Computed values

| compound | space group | system | functional | remark | result | measured |
|---|---|---|---|---|---|---|
| RbRe2O6 | Fd-3m | - | r²SCAN | - | ρ_calc 6.92 g/cm3; energy above the convex hull of competing phases 94 meV/atom; atomization energy per atom 5.42 eV/atom; D(E_F) 0.29 per eV per atom | - |
| TlSbSe2 | C2/c | carriers: both | HSE06 with spin-orbit coupling where it matters, over all directions | - | effective mass of electrons 0.32 m0 | - |
| ZrPdSb | Pnma | - | r²SCAN | - | calculated band gap E_g 0.00 eV | - |
| GaAlGeSiAs2 | Pmn2_1 | - | an optimally tuned hybrid (PBE-based, with a spin-orbit correction) | - | calculated lowest direct band gap minus fundamental band gap from the optimally tuned hybrid 0.00 eV | - |
| CuCdAuSiTe4 | I-4 | temperature: 300, bands: hse06, doping: 19 | r2SCAN's bands fitted to HSE06's (with spin-orbit coupling) | - | E_g used (HSE06+SOC, < 0 for band overlap) 1.03 eV | - |
| Lu2S3 | R-3c | - | r2SCAN+rVV10 | - | E_form -2.32 eV/atom | - |
| PbHfO3 | I4/m | - | HSE | - | calculated band gap E_g 3.42 eV | PbHfO3 (perovskite, Pbam): band gap = 3.4 eV (optical measurement) |
| BaHf2N3 | P-3m1 | - | r²SCAN | - | avg. imaginary dielectric constant from band-to-band transitions (800–2500 nm) 9.8; mean absorption cross section per unit volume of a small sphere in water at wavelengths from 700 to 1350 nm 25.0 μm² per μm³; mean absorption cross section per unit volume of a small sphere in water at wavelengths from 400 to 700 nm 9.4 μm² per μm³ | - |
| Cd2Sc3SbS8 | R-3m | start: r²SCAN, carriers: holes | G0W0@r2SCAN | - | m_h* (G0W0, lightest direction) 0.26 m0; one-shot GW effective mass of holes in the heaviest direction 2.75 m0; assured G0W0 hole DOS effective mass 2.61 m0; N_v*K* (holes, G_0W_0) 9.2; assured hole complexity factor (G0W0) 8.4 | - |
| Li2Mg12ScAlO16(21-34) | R-3m | - | r²SCAN | - | surface energy σ 1.74 J/m² | - |
| IrGaSi6 | R-3 | - | r²SCAN | - | K_0 135 GPa | - |
| Sr3HgHf2Zr2O12 | R-3 | - | r²SCAN | - | optical dielectric constant calculated with r2SCAN 4.63 | - |
| Ac4As3 | I-43d | - | r2SCAN+rVV10 | - | E_form -1.40 eV/atom | - |
| BeGeP2 | I-42d | temperature: 450 | Boltzmann equation in r2SCAN | - | average κ_L at 450 K (BTE, r2SCAN) 42.47 W/m-K; lowest principal lattice thermal conductivity at 450 K from the phonon Boltzmann equation with r2SCAN force constants 41.78 W/m-K; ratio of κ_L in the most conductive direction to that in the least conductive at 450 K (Boltzmann transport, r²SCAN) 1.05; mean phonon Γ/ω at 450 K (r2SCAN BTE) 0.39 %; relative coherence contribution to the lattice thermal conductivity at 450 K (BTE, r2SCAN) 0.54 % | - |
| CsSnCl3 | Pna2_1 | - | r2SCAN+rVV10 | - | modulus of rigidity (G) 3 GPa; Young's modulus 10 GPa | - |
| Ge2As2Te5 | P-3m1 | - | rev-vdW-DF2 | - | magnetic moment 0.00 μB/atom | - |
| PdGeSe | Pca2_1 | - | r²SCAN | - | ρ_calc 7.62 g/cm3; energy above the convex hull of competing phases 5 meV/atom; atomization energy per atom 3.94 eV/atom; D(E_F) 0.02 per eV per atom | - |
| Ta4NbRe3 | P4/mmm | (103) surface | GGA-PBEsol | - | workfunction 4.47 eV | - |
| BaZn2(AsO4)2 | R-3 | - | r²SCAN | - | K_0 67 GPa | - |
| CuPdSe2Cl | Pnma | temperature: 600, bands: hse06, carriers: electrons, doping: 19 | strained cells' stresses (r2SCAN+rVV10) | - | input longitudinal modulus for the AMSET calculation 115 GPa | - |
| HfW2O8 | C2/m | wavelength: 193, thickness: 1200, diameter: 40, bias: 3, gap: HSE06, bands: semilocal | HSE06, with r2SCAN's spin-orbit correction | relaxed again to a c axis 8% shorter than its try's | calculated photodiode E_g 4.68 eV | - |
| HoNbO3 | Ima2 | - | r²SCAN | 4f moments left out | magnetic moment 0.00 μB/atom | - |
| Sr2CaTi3Pd6Sb6(01-16) | P-3m1 | - | r²SCAN | - | workfunction 4.21 eV | - |
| MgGe2P2Cl2 | R-3m | - | r2SCAN+rVV10 | - | K_0 31 GPa | - |
| AgScSe2 | P-3m1 | - | strained cells' stresses (r2SCAN) | - | input longitudinal modulus for the AMSET calculation 98 GPa | - |
| K2LaAg(BO3)2 | P2_1/c | - | r²SCAN | - | mean atomic volume 14.7 A^3/atom | - |
| NiPtO3 | Pna2_1 | - | r2SCAN+U | - | modulus of rigidity (G) 107 GPa; Young's modulus 278 GPa | - |
| ZnPd3Se4(100) | P-43n | - | r²SCAN | - | surface energy σ 0.81 J/m² | - |
| Zn2GeP2Se | I-4m2 | - | r²SCAN | - | ρ_calc 4.58 g/cm3; energy above the convex hull of competing phases 29 meV/atom; atomization energy per atom 3.13 eV/atom | - |
| Hg2In2Se5 | C2 | - | r2SCAN+rVV10 | - | mean atomic volume 28.4 A^3/atom | - |
| ScWC2(10-14) | P6_3/mmc | - | r²SCAN | - | workfunction 4.20 eV | - |
| RuVO4 | P-421m | double counting: following, bands: r2scan, kelvin: 600 | r2SCAN+DMFT at 600 K, paramagnetic, with an assumed rate for phonons | - | dc resistivity ρ at T = 600 K (DMFT) 406 μΩ cm | - |